Calculated properties

MACE-MPA-0 (machine-learned potential) run on monoclinic Rh4NiAgAl6 in C2/m finished: atomic volume = 13.7 Å³/atom
AM05 run on trigonal Sc3Sb2Te in P-3m1 finished: density of states N(E) averaged over approximately EF ± 0.2 eV = 0.387 states/eV per atom
HSE06 hybrid DFT run on RhCo7 in P-6m2, +2.4% biaxial strain in the (11-20) plane finished: magnetization M = 1.80 μ_B/atom
HSE06 hybrid DFT run on monoclinic NbHfPt2Se8 in C2/m finished: theoretical energy band gap = 0.00 eV
r2SCAN+D3(BJ) run on cubic xenon in Fm-3m finished: Voigt–Reuss–Hill shear modulus = 1.86 GPa, VRH Young's modulus = 4.61 GPa, elastic modulus C11 = 4.44 GPa, elastic modulus C12 = 2.23 GPa, elastic modulus C44 = 2.63 GPa
r2SCAN meta-GGA run on tetragonal FeRhPdMn in I-4m2, pressurized to 9 GPa (remark: doubtful: it relaxed to a cell whose proportions differ from the given one's by over 8%) finished: atomic volume = 13.3 Å³/atom
WC run on orthorhombic La4Y4SnGe3O2 in Amm2 (remark: doubtful: it includes the strain energy of another functional's geometry) finished: formation energy from the elements = -1.50 eV per atom
QSGW run on tetragonal B4P3As in I-42m finished: theoretical direct gap Eg,dir = 2.182 eV
rev-vdW-DF2 run on S in C2/c, at 6 GPa finished: atomic volume = 19.6 Å³/atom; vs lab value: S (Fddd) at ambient pressure: volume 25.76 Å³/atom (298 K, diffraction)
r2SCANh run on monoclinic germanium in C2/m finished: theoretical energy band gap = 0.77 eV
HSE06 hybrid DFT run on chalcopyrite AgGaSe2 in I-42d, +3.38% shear strain between [001] and [110] finished: mean nearest-neighbour distance = 2.477 Å, minimum distance from Se to its nearest neighbors = 2.415 Å, maximum distance from Se to its first-shell neighbors = 2.675 Å
r2SCAN meta-GGA run on CuCo2Ni in I-4m2 finished: density of states N(E) averaged over approximately EF ± 0.2 eV = 0.754 states/eV per atom, average Fermi velocity = 3.079 10⁵ m/s, degree of spin polarisation around EF = -66.82 %, highest spin moment of any atom = 2.081 μB, local orbital moment on the most magnetic species = 0.082 μB
DFT (PBEsol) run on tetragonal CaAuIn3 in I4mm (remark: without LO-TO splitting) finished: highest phonon wavenumber at q = 0 (without LO–TO splitting) = 181 cm⁻¹
HSE06 hybrid DFT run on hexagonal UPd2Ga3 in P6/mmm (remark: not the ground state; doubtful: it includes the strain energy of another functional's geometry) finished: formation energy from the elements = -0.79 eV per atom
rev-vdW-DF2 run on trigonal Pt2Re2Se5Te3 in P3m1 finished: magnetization M = 0.03 μ_B/atom
DFT-LDA run on trigonal VPt2SSe5 in P3m1, nonmagnetic calculation finished: density of states N(E) averaged over approximately EF ± 0.4 eV = 0.569 states/eV per atom